At the HSE12 level, Ga<sub>3</sub>PAsSb (space group P3m1) shows a theoretical largest energy gap near the Fermi level of 0.630 eV and a theoretical gap between the highest occupied and lowest unoccupied levels of 0.630 eV.
According to r2SCAN, CdHgC4N4S4 (space group I-4) has a theoretical largest energy gap near the Fermi level of 2.846 eV and a theoretical gap between the highest occupied and lowest unoccupied levels of 2.846 eV. Measurements on CdHgC4N4S4 (I-4) find a band gap of 3.27 eV.
At the SCAN+rVV10 level, Ga<sub>6</sub>In<sub>2</sub>AsSe<sub>7</sub> (space group P1) (intermediate pair configuration) shows a theoretical largest energy gap near the Fermi level of 0.296 eV and a theoretical gap between the highest occupied and lowest unoccupied levels of 0.079 eV.
At the Hartree-Fock level, La<sub>2</sub>OSeF<sub>2</sub> (space group R-3m) shows a theoretical largest energy gap near the Fermi level of 9.976 eV and a theoretical gap between the highest occupied and lowest unoccupied levels of 9.976 eV.
According to DD-r2SCANH, H<sub>4</sub>NI (space group P4/nmm) has a theoretical largest energy gap near the Fermi level of 6.042 eV and a theoretical gap between the highest occupied and lowest unoccupied levels of 6.042 eV.
According to r2SCAN, Al at the Cd position (Al<sub>Cd</sub>) (site 1 of 3) in Zn<sub>2</sub>HgCd<sub>3</sub>S<sub>6</sub> (space group P3m1) (sublattice concentration 1/12) has a theoretical largest energy gap near the Fermi level of 0.946 eV and a theoretical gap between the highest occupied and lowest unoccupied levels of 0.000 eV.
According to rVV10, the neutral Se vacancy (V<sub>Se</sub>) in BaSeS (space group Cmcm) (simulation box of 30 atoms) has a theoretical largest energy gap near the Fermi level of 0.971 eV and a theoretical gap between the highest occupied and lowest unoccupied levels of 0.971 eV.
At the HISS level, La<sub>2</sub>BaS<sub>4</sub> (space group Cmcm) shows a theoretical largest energy gap near the Fermi level of 2.815 eV and a theoretical gap between the highest occupied and lowest unoccupied levels of 2.815 eV.
At the DD-r2SCANH level, the neutral Cd vacancy (V<sub>Cd</sub>) (site 4 of 4) in ordered Mg<sub>0.125</sub>Cd<sub>0.5</sub>Zn<sub>0.375</sub>S (space group Pm) (simulation box of 32 atoms) (remark: doubtful: the moment doesn't fit the electron count, so bands are partly filled on this k-mesh) shows a theoretical largest energy gap near the Fermi level of 1.952 eV, a theoretical gap between the highest occupied and lowest unoccupied levels of 0.000 eV, a total spin magnetic moment of the cell of 1.5 μ_B and a highest spin moment of any atom of 0.453 μ_B.
At the evGW@r2SCAN level, a neutral O vacancy (next to 4 Mg) in Mg3Sn2ZnO6 (space group Pm) (24-atom cell) shows a theoretical largest energy gap near the Fermi level of 2.140 eV and a theoretical gap between the highest occupied and lowest unoccupied levels of 2.140 eV.
According to GW (G0W0 from r2SCAN), Cd at the Zn position (Cd<sub>Zn</sub>) in GaZnCuSe<sub>3</sub> (space group Cm) (sublattice concentration 1/6) has a theoretical largest energy gap near the Fermi level of 0.787 eV and a theoretical gap between the highest occupied and lowest unoccupied levels of 0.787 eV.
According to PBEsol0, Pb at the Ti position (Pb<sub>Ti</sub>) (site 1 of 2) in barium titanium oxide (BaTiO<sub>3</sub>) (space group C222<sub>1</sub>) (sublattice concentration 1/6) has a theoretical largest energy gap near the Fermi level of 4.402 eV and a theoretical gap between the highest occupied and lowest unoccupied levels of 4.402 eV. When undoped BaTiO3 (P4mm) is measured, the band gap is 3.1 eV (powder, diffuse reflectance).
At the PBE0 level, Se substituting for O (3-fold site) in CdSnO3 (space group Pnma) (4.17% Se) shows a theoretical largest energy gap near the Fermi level of 2.338 eV and a theoretical gap between the highest occupied and lowest unoccupied levels of 2.338 eV. When undoped CdSnO3 (Pnma) is measured, the band gap is 3.0 eV (powder).
At the B3LYP level, Ga7AlN5P3 (space group Pm) shows a theoretical largest energy gap near the Fermi level of 0.526 eV and a theoretical gap between the highest occupied and lowest unoccupied levels of 0.526 eV.
At the GW (G0W0 from HSE06) level, a neutral native O interstitial (O<sub>i</sub>) in HfBa<sub>6</sub>O<sub>8</sub> (space group Fm-3m) (simulation box of 30 atoms) shows a theoretical largest energy gap near the Fermi level of 4.195 eV and a theoretical gap between the highest occupied and lowest unoccupied levels of 4.195 eV.
At the r2SCAN level, Tl at the Al position (Tl<sub>Al</sub>) in 2H delafossite silver aluminum oxide (sublattice concentration 1/8) shows a theoretical largest energy gap near the Fermi level of 1.522 eV and a theoretical gap between the highest occupied and lowest unoccupied levels of 1.522 eV. Experiment gives undoped AgAlO2 (β, cristobalite type) a band gap of 2.83 eV.